1. Hf<sub>3</sub>S<sub>5</sub>Se [P3m1, no. 156], neutral Se monovacancy (VSe), supercell of 36 atoms: LDA (remark: doubtful: the moment doesn't fit the electron count, so bands are partly filled on this k-mesh) theoretical largest E<sub>g</sub> near the Fermi energy 0.670 eV, theoretical energy gap between occupied and unoccupied states 0.000 eV [observed: undoped Hf3S5Se (alloy, P-3m1): band gap 1.73 eV (300 K, optical absorption edge)]
2. IrCoGeSi [P2<sub>1</sub>, no. 4], (100) face, film 13.9 angstroms in thickness: revPBE E<sub>vac</sub> − E<sub>F</sub> 4.43 eV
3. intermetallic MgIn<sub>3</sub> [Pm-3m, no. 221]: PBE mean atomic volume 25.3 A^3/atom
4. bcc indium, (110) face, film 13.1 angstroms in thickness: LDA (remark: doubtful) average DOS within approximately ±0.2 eV of the Fermi level 0.514 states/eV per atom
5. VCo2Si [Fm-3m], (110) surface, 6.0 Å film: PBE net magnetic moment μ 0.06 Bohr magnetons per atom
6. BiTaS<sub>2</sub>Se<sub>2</sub> [Cm, no. 8], 2D slab, thickness of 2 layers: LDA (remark: doubtful) average DOS within approximately ±0.2 eV of the Fermi level 0.264 states/eV per atom
7. SnSi3 [Pmma]: PBE average DOS within approximately ±0.2 eV of the Fermi level 0.138 states/eV per atom
8. yttrium scandium indium nitride (YScInN<sub>3</sub>) [I4mm, no. 107], C incorporated on the N sublattice (CN) (next to 4 In, 1 Sc and 1 Y), 1-in-15 replacement: HSEsol theoretical energy gap between occupied and unoccupied states 0.660 eV, total spin moment m<sub>s</sub> of the cell 1 μB, largest local magnetic moment (spin contribution) 0.550 μB